Simulation summary

DFT (PBEsol) run on BaCr2As2 in No. 139 (remark: not the ground state) finished: density of electronic states g(E) within roughly 0.2 eV on either side of the Fermi level = 0.812 states/eV per atom, spin polarization ratio near the Fermi energy = -8.63 %, highest spin moment of any atom = 2.028 μB; vs experiment: ordered moment = 1.88 μB (ThCr2Si2 type tetragonal, for Cr, 2 K, powder neutron diffraction)
r2SCAN meta-GGA run on rock-salt HfN in Fm-3m, (110) surface, 11.3 Å film finished: density of electronic states g(E) within roughly 0.2 eV on either side of the Fermi level = 0.434 states/eV per atom
WC run on CoAgSn2 in No. 31, (010) surface plane, t_film = 13.8 Å finished: density of electronic states g(E) within roughly 0.2 eV on either side of the Fermi level = 0.675 states/eV per atom
LDA (VWN) run on osbornite (TiN) finished: density of electronic states g(E) within roughly 0.2 eV on either side of the Fermi level = 0.422 states/eV per atom, average Fermi velocity = 7.050 10⁵ m/s
r²SCAN+D3(BJ)-ATM run on hexagonal ReB2, (10-10) surface plane, t_film = 5.0 Å finished: density of electronic states g(E) within roughly 0.2 eV on either side of the Fermi level = 0.300 states/eV per atom
PBE+SOC run on AgInSn in No. 156, (11-20) surface plane, t_film = 8.5 Å finished: density of electronic states g(E) within roughly 0.2 eV on either side of the Fermi level = 0.521 states/eV per atom
r²SCAN+rVV10 run on PdTiMoSe6 in No. 8, 2D slab, 1 ML (remark: doubtful) finished: density of electronic states g(E) within roughly 0.2 eV on either side of the Fermi level = 0.174 states/eV per atom
r2SCAN meta-GGA run on CoPdGe in No. 129, (100) surface plane, t_film = 7.1 Å finished: density of electronic states g(E) within roughly 0.2 eV on either side of the Fermi level = 0.549 states/eV per atom, spin polarization ratio near the Fermi energy = -19.34 %, highest spin moment of any atom = 1.749 μB
DFT (PBE) run on ZrN, slab cut parallel to the (10-10) plane, thickness ≈ 11 Å finished: density of electronic states g(E) within roughly 0.2 eV on either side of the Fermi level = 0.405 states/eV per atom
BLYP run on CuO in No. 131, (101) surface plane, t_film = 5.0 Å finished: density of electronic states g(E) within roughly 0.2 eV on either side of the Fermi level = 0.636 states/eV per atom
RPBE run on PdTeSe in No. 12 finished: density of electronic states g(E) within roughly 0.2 eV on either side of the Fermi level = 0.459 states/eV per atom
DFT-LDA run on CdNiO2 in P3m1, (11-20) surface, 6.5 Å film finished: density of electronic states g(E) within roughly 0.2 eV on either side of the Fermi level = 0.489 states/eV per atom, highest spin moment of any atom = 1.344 μB
r2SCAN meta-GGA run on TaP in No. 187, (11-20) surface plane, t_film = 11.5 Å finished: density of electronic states g(E) within roughly 0.2 eV on either side of the Fermi level = 0.335 states/eV per atom
DFT (PBEsol) run on B2 CoAl, (110) surface plane, t_film = 6.0 Å finished: density of electronic states g(E) within roughly 0.2 eV on either side of the Fermi level = 0.858 states/eV per atom
DFT (PBEsol) run on D03 TaW3, (110) surface plane, t_film = 4.5 Å finished: density of electronic states g(E) within roughly 0.2 eV on either side of the Fermi level = 0.888 states/eV per atom
rVV10 run on TaTi2Se6 in No. 12, 2D slab, 2L finished: density of electronic states g(E) within roughly 0.2 eV on either side of the Fermi level = 0.485 states/eV per atom
PBE+D3 run on fcc Au, (111) surface plane, t_film = 9.4 Å finished: density of electronic states g(E) within roughly 0.2 eV on either side of the Fermi level = 0.310 states/eV per atom
DFT (PBE) run on K4ZnCSe in R3m (remark: doubtful) finished: density of electronic states g(E) within roughly 0.2 eV on either side of the Fermi level = 0.082 states/eV per atom
DFT (PBE) run on AlWRu in No. 156, (11-20) surface plane, t_film = 4.2 Å finished: density of electronic states g(E) within roughly 0.2 eV on either side of the Fermi level = 0.987 states/eV per atom
DFT (PBE) run on HfWO4 in No. 123, (101) surface plane, t_film = 11.4 Å finished: density of electronic states g(E) within roughly 0.2 eV on either side of the Fermi level = 0.585 states/eV per atom
r2SCAN meta-GGA run on Al4PBi2Sb in P3m1 finished: density of electronic states g(E) within roughly 0.2 eV on either side of the Fermi level = 0.031 states/eV per atom
DFT (PBEsol) run on B20 MnSi, (001) surface plane, t_film = 6.7 Å finished: density of electronic states g(E) within roughly 0.2 eV on either side of the Fermi level = 0.600 states/eV per atom, spin polarization ratio near the Fermi energy = -37.82 %, highest spin moment of any atom = 2.539 μB
DFT-LDA run on MoReS4 in No. 9, 2D slab, 1 ML finished: density of electronic states g(E) within roughly 0.2 eV on either side of the Fermi level = 0.591 states/eV per atom
DFT (PBEsol) run on AuCuIn2 in No. 164, (10-10) surface plane, t_film = 7.3 Å (remark: doubtful) finished: density of electronic states g(E) within roughly 0.2 eV on either side of the Fermi level = 0.530 states/eV per atom